DFT results

Formula; Symmetry; System; Functional; Remark; Result; expt.
ZrSi; Cmcm; -; MS-B86bl; doubtful: it includes the strain energy of another functional's geometry; formation energy per atom -0.5 eV/atom; ZrSi (phase not stated): formation enthalpy -155 kJ/mol, or -0.802 eV/atom (298 K)
LuNbSi; P4/nmm, #129; cell parameters taken from YNbSi; PET-OMat-S (machine-learned potential); -; lowest q = 0 optical phonon frequency ν_opt (minus sign if imaginary) 84.23 1/cm; -
Mg3Hf2TiZr3Pd3; Cmm2; -; HSE06; -; "D(E) averaged from about 0.4 eV below to about 0.4 eV above EF 0.461 states/eV per atom; E_mix (ref. MgHfZrPd and MgTiZrPd, both P4mm) 9.992 meV atom⁻¹"; -
HgNa2SSe3Sn; Cm, #8; -; LDA; doubtful; reciprocal of the direction-averaged inverse hole effective mass 1.358 m₀; -
GePt4Si3Ti4; I-42m, #121; -; OFR2; -; reciprocal of the direction-averaged inverse hole effective mass 0.713 m₀; -
OScY3; Pm-3m, #221; -; PBEsol; without LO-TO splitting; top zone-centre optical mode 329 1/cm; -
MoO3; R-3c, #167; -; PET-OMat-S (machine-learned potential); -; volume 14 Å3/atom; MoO3 (Pnma): volume 12.69 Å³/atom (diffraction)
2H-AlCuO2; -; biaxially strained by -3.6% in the (11-20) plane; r2SCAN; without LO-TO splitting; top zone-centre optical mode 919 1/cm; unstrained AlCuO2 (delafossite, R-3m): highest zone-centre phonon 767 cm⁻¹ (powder, Raman spectroscopy)